DFT results

Calculations on NaCl-type InSe with PBEsol+SOC yield a density of states within about 0.2 eV of the Fermi energy of 0.482 states/eV per atom.
With DFT (PBEsol), we obtain for PbSn2Se3 (space group P-3m1) (-4.5% uniaxial strain along [0001]) a lowest optical-branch frequency at the BZ center (negative for an imaginary mode) of 36.47 cm^-1.
Calculations on CuAl3 (space group C2/m, No. 12) with PET-OMat-S (machine-learned potential) yield a compression modulus of 95 GPa.
With DFT (PBE), we obtain for a 2D slab of NbWS2Se2 (+0.75% in-plane biaxial strain) a mean distance to the closest neighbouring atom of 2.489 Å, a vertical height h between the lowest and highest atoms of 3.491 Å, a minimum first-shell coordination distance d_min of S of 2.399 Å and a largest S–ligand distance in the first coordination shell of 2.547 Å.
Calculations on TaNbP2 (space group Imm2) (Imm2 order with 50% unlike pairs) with DFT (PBEsol) yield a relative energy vs. the Imm2 ordering with 17% heteroatomic pairs of -1.066 meV/atom.
With SevenNet-l3i5 (machine-learned potential), we obtain for AgHgN (space group P-6m2, No. 187) (remark: doubtful: the cell is unstable against strain in DFT) a compression modulus of 73 GPa.
Calculations on Hf3Nb2Cr3N8 (space group Pm, No. 6) with r2SCAN meta-GGA yield a density of states within about 0.4 eV of the Fermi energy of 0.236 states/eV per atom, an electron spin polarization in an energy window around EF of -25.87 % and a maximum site-projected spin moment of 2.229 Bohr magnetons.
Calculations on TaWN2 (space group P3m1, No. 156) (+2% [0001] uniaxial strain) with DFT-LDA yield a density of states within about 0.2 eV of the Fermi energy of 0.781 states/eV per atom, an average Fermi velocity of 2.634 10⁵ m/s, a strain energy of 5.055 meV/atom and a uniaxial stress (tension positive) of 6.445 GPa.
With DFT (PBEsol), we obtain for HfNb2TaC4 (space group R3m) (on the lattice of HfNb2VC4) a density of states within about 0.2 eV of the Fermi energy of 0.286 states/eV per atom.
Calculations on w-BN (biaxially strained by +1.5% in the (0001) plane) with DFT (PBE) yield a directional harmonic mean hole mass ⟨1/mh*⟩⁻¹ of 0.704 m_0, a strain energy of 8.286 meV/atom and a mean biaxial stress (tension positive) of 14.57 GPa.
Calculations on MgHfO3 (space group R-3) with MACE-MPA-0 (machine-learned potential) yield an elastic tensor component C44 of 65.53 GPa, a νH of 0.281, a longitudinal wave speed cL in a polycrystal of 5.850 km s⁻¹, a vt (polycrystal) of 3.230 km s⁻¹ and a Debye temperature from elastic constants of 470.6 K.
Calculations on HfMoN2 (space group P-3m1, No. 164) (biaxially strained by -4.5% in the (0001) plane) with DFT (PBEsol) yield a density of states within about 0.2 eV of the Fermi energy of 0.219 states/eV per atom and an average Fermi velocity of 4.113 10⁵ m/s.
As measured, SiC (F-43m) has a Vickers hardness of 2500 kgf/mm² (β, pressureless-sintered dense commercial ceramic), a longitudinal speed of sound of 11.2 km/s (cubic) and a Debye temperature of 1200 K (3C, quoted as acoustic-phonon Debye temperature, approximate). As measured, SiC (phase not stated) has a transverse speed of sound of 7.43 km/s (ultrasonic). With PET-OMat-S (machine-learned potential), we obtain for 3C-SiC (space group F-43m) a calculated Vickers hardness (empirical relation) of 28.01 GPa, a longitudinal wave speed cL in a polycrystal of 12.01 km s⁻¹, a vt (polycrystal) of 7.640 km s⁻¹ and a Debye temperature from elastic constants of 1143 K.
With r2SCAN+D3(BJ), we obtain for Cd2SnCuO4 (space group P4mm) a ΔEf of -0.98 eV per atom.
Calculations on Co2Ag2AlAs (space group P3m1, No. 156) with DFT (PBE) yield an atomic volume of 15.4 Å^3/atom.
Calculations on Al with DFT (PBE) yield a density of states within about 0.2 eV of the Fermi energy of 0.384 states/eV per atom and an average Fermi velocity of 14.88 10⁵ m/s.
Calculations on Zn2InSc3O8 (space group R-3m) with DFT (PBEsol) yield an atomic volume of 12.0 Å^3/atom.
Calculations on Fe2Co5Pd3 (space group P3m1, No. 156) with DFT (PBEsol) yield a ΔEf of 0.12 eV per atom.
Calculations on CdZnSnO4 (space group Pmc2_1, No. 26) (at a pressure of 4 GPa) with HSE06 hybrid DFT yield a calculated energy band gap of 2.30 eV.
In the lab, NbN (Fm-3m) shows a C44 of 117 GPa (295 K, neutron scattering), a Poisson's ratio of 0.26 (sound velocity) and a Debye temperature of 363 K (calorimetric, heat capacity). In the lab, NbN (hexagonal epsilon-NbN, P63/mmc) shows a longitudinal speed of sound of 8.77 km/s (ceramic, 300 K, ultrasonic interferometry) and a transverse speed of sound of 4.91 km/s (ceramic, 300 K, ultrasonic interferometry). With DFT (PBEsol), we obtain for NbN (space group Fm-3m) an elastic tensor component C44 of 83.05 GPa, a νH of 0.311, a longitudinal wave speed cL in a polycrystal of 7.865 km s⁻¹, a vt (polycrystal) of 4.116 km s⁻¹ and a Debye temperature from elastic constants of 624.0 K.
Calculations on BiVSe4 (space group P-6m2, No. 187) with PBE+D3(BJ) yield a unit-cell parameter a of 3.502 Å, a c-axis length of 12.99 Å, a mass density of 6.934 g/cm^3 and a mean distance to the closest neighbouring atom of 2.714 Å.
Measurements on unstrained CrTe (NiAs type, P63/mmc) find an ordered moment of 2.45 μB (for Cr). Calculations on NiAs-type CrTe (space group P63/mmc) (-1% biaxial strain in the (0001) plane) with DFT (PBEsol) (remark: not the ground state) yield a density of states within about 0.2 eV of the Fermi energy of 1.193 states/eV per atom, an average Fermi velocity of 3.010 10⁵ m/s and a maximum site-projected spin moment of 3.619 Bohr magnetons.
With PET-OMAD-S (machine-learned potential), we obtain for Li2TaSbO6 (space group R3, No. 146) an atomic volume of 10.5 Å^3/atom.
With PBE+D3(BJ), we obtain for MgCdS10 (space group C2/m, No. 12) a ΔEf of -0.19 eV per atom.